DFT results

Crystal	Symmetry	Case	experimental value	Functional	Remark	Result
ordered Ga3.5Al0.5NSb3	R3m	-	-	MACE-MPA-0 (machine-learned potential)	without LO-TO splitting	ω_max(Γ) 529 cm-1
NbMoS4	P-6m2	-	-	PBEsol	-	density of states within about 0.2 eV of the Fermi energy 0.427 states/eV per atom
RuCo2	P-3m1	-	-	PBEsol	not the ground state	mass per unit volume 10.55 g/cc; mean nearest-neighbour distance 2.470 Å; lattice parameter along the a axis 2.554 Å; cell parameter along the c axis 6.102 Å; mean distance d_avg of the 12 nearest atoms from the Ru site 2.554 Å
L12 Fe3Ga	Pm-3m	-1.5% uniaxial strain along [001]	unstrained Fe3Ga (Fm-3m): ordered moment 2.18 μB (for Fe, 298 K, site D)	PBEsol	-	mean Fermi velocity ⟨vF⟩ 2.786 10⁵ m/s; maximum local spin moment 2.388 Bohr magnetons; elastic strain energy 0.441 meV atom⁻¹; uniaxial stress (tension positive) -0.706 GPa
PdBrCl	Cc	-2% axial strain in the [100] direction	-	rev-vdW-DF2	-	cell volume per atom 24.9 A^3/atom
ordered MnS0.5Te0.5	R-3m	-	-	PBEsol	doubtful	formation enthalpy -0.24 eV per atom
rorisite (CaFCl)	P4/nmm	-	-	HSEsol	-	theoretical energy gap 7.15 eV
ordered AlP0.125As0.875	Pm	in the Ga8PAs7 lattice	-	HSE06	-	theoretical minimum direct band gap 2.160 eV
ordered MgZr0.5Ti0.5O3	P4/mmm	-	-	AM05	-	wavenumber of the lowest-lying optical phonon at the Brillouin zone centre (negative if imaginary) -304.0 cm-1
Ti2TaNi2PdGe3	Amm2	(001) in-plane biaxial strain of +1.5%	-	vdW-DF	doubtful: the average over energy may be far from the value at the Fermi level itself, and can even change the other way	density of states within about 0.2 eV of the Fermi energy 0.609 states/eV per atom
GeZr2O6	I4/mmm	-	-	revPBE	doubtful: it includes the strain energy of another functional's geometry	formation enthalpy -2.44 eV per atom
TiSi4C5	R3m	-	-	LDA	-	cell volume per atom 10.7 A^3/atom
CoV2	Fm-3m	-	-	PBE	-	density of states within about 0.2 eV of the Fermi energy 1.777 states/eV per atom; mean Fermi velocity ⟨vF⟩ 2.202 10⁵ m/s
RuCoPdSi6	I4mm	-	-	LDA	-	density of states within about 0.2 eV of the Fermi energy 0.408 states/eV per atom
CsCuI3	P63/mmc	-	-	LDA	-	density of states within about 0.2 eV of the Fermi energy 0.910 states/eV per atom
LaBiTi2O6	R32	pressurized to 7.5 GPa	-	LAK	-	density of states within about 0.2 eV of the Fermi energy 0.362 states/eV per atom
InAs	-	(110) in-plane biaxial strain of +3%	-	r2SCAN+D4	-	wavenumber of the lowest-lying optical phonon at the Brillouin zone centre (negative if imaginary) 197.0 cm-1
WReO6	P4/mbm	-	-	PBE	-	density of states within about 0.4 eV of the Fermi energy 0.164 states/eV per atom
ordered Mg0.75Hg0.25Se0.5Te0.5	Pmmm	-	-	PBE	-	theoretical energy gap 0.00 eV
ordered Mn2Ga0.5Al0.5B2	Cmmm	(010) in-plane biaxial strain of -1%	-	PBEsol	-	magnetic moment 0.13 μ_B/atom
LiBiZr2O6	P4/mmm	-	-	r2SCAN	-	theoretical minimum direct band gap 2.877 eV
TaAs	I41md	(110) plane strained biaxially by +3%, remaining dimensions unchanged	-	PBEsol	-	mean nearest-neighbour distance 2.622 Å; min. As–1NN distance 2.622 Å; d_max from As to its first coordination shell 2.690 Å
AuInH4	Cmmm	at 4.5 GPa	-	PBE+D3(BJ)	doubtful: the k-mesh, or the interpolation on it, may be too coarse	density of states within about 0.2 eV of the Fermi energy 0.123 states/eV per atom
EuScMn4P4	P2/m	uniaxial [010] strain of +2.4%, laterally clamped	-	PBEsol	-	mean nearest-neighbour distance 2.342 Å; min. P–1NN distance 2.227 Å; d_max from P to its first coordination shell 2.313 Å
marcasite FeTe2	-	-	volume 21.44 Å³/atom (diffraction)	PET-OMat-S (machine-learned potential)	-	cell volume per atom 21.3 A^3/atom
Li2Ag	P6/mmm	-	-	PET-MAD-S 1.6 (machine-learned potential)	-	formation enthalpy -0.14 eV per atom
CsTlF3	Fm-3m	-	a = 9.545 Å (synchrotron powder XRD)	LDA	-	mass per unit volume 6.459 g/cc; mean nearest-neighbour distance 2.421 Å; lattice parameter along the a axis 9.325 Å; mean distance d_avg of the 2 nearest atoms from the F site 2.331 Å
SrPbTi2O6	P4/mmm	-2% axial strain in the [001] direction	-	WC	doubtful	mh* (harmonic average over directions) 1.619 m_e
Pb2CrReO6	Fm-3m	-	-	SevenNet-l3i5 (machine-learned potential)	-	shear modulus (VRH average) 45.89 GPa; Young's modulus (Voigt–Reuss–Hill average) 123.5 GPa; C11 177.2 GPa; C12 111.8 GPa; C44 57.63 GPa; Poisson's ratio (Hill) 0.346
MnFeIn4O8	F-43m	(001) in-plane biaxial strain of -1%	-	PW91	not the ground state	magnetic moment 0.65 μ_B/atom
Mn2NCl	R-3m	-	-	r2SCAN	not the ground state	theoretical energy gap 0.00 eV
InP	P-6m2	-	-	r2SCAN	-	density of states within about 0.2 eV of the Fermi energy 0.440 states/eV per atom; mean Fermi velocity ⟨vF⟩ 8.785 10⁵ m/s; ΔE relative to the ZB phase 486.2 meV atom⁻¹